Computed values

Q: What does HSE06 give for rutile OsO2?
A: The calculated direct band gap is 0.53 eV.

Q: What does vdW-DF3-opt2 give for ScRh3 (Pm-3m)?
A: The a-axis length is 3.895 angstrom.
Experimentally, it has a = 3.903 Å (polycrystal).

Task: estimate the B3LYP result for Na2MnGe2Se6 (I4/mcm).
Answer: formation energy per atom -0.78 eV atom⁻¹

Task: estimate the MS2 result for TlAgSe2 (P-31m).
Answer: mean atomic volume 27.6 Å3/atom
Measurements on TlAgSe2 (P-31m) find a volume of 28.01 Å³/atom (diffraction).